Calculated properties

AlNi5Se2 in I4/mmm, No. 139, +2.25% (001) biaxial strain by vdW-DF-cx -> D(E) averaged from about 0.2 eV below to about 0.2 eV above E_F 0.610 states/eV per atom
CHf3N2Zr in R3m, No. 160 by GGA-PBEsol -> lattice parameter a 3.206 angstrom, lattice parameter c 31.61 angstrom, D_calc 11.81 g/cm3
O3S in P21/c, No. 14, +2% (001) biaxial strain by r²SCAN+D3(BJ) -> lattice parameter a 6.154 angstrom, lattice parameter b 4.117 angstrom, lattice parameter c 8.798 angstrom, D_calc 2.555 g/cm3, average distance from each atom to its closest neighbor 1.458 angstrom, minimum first-shell distance around O 1.401 angstrom [experiment: O3S (P21/c): a = 6.2, b = 4.06, c = 9.31 Å (X-ray diffraction, on the paper's own axes); unstrained O3S (asbestos-like form, P21/c): density = 2.42 g/cm³]
C2H6N10S2 in P-1, No. 2, +1% (001) biaxial strain by HSE06+BSE -> E_B of the lowest-lying direct exciton 1.355 eV, E_opt (first bright exciton) 2.143 eV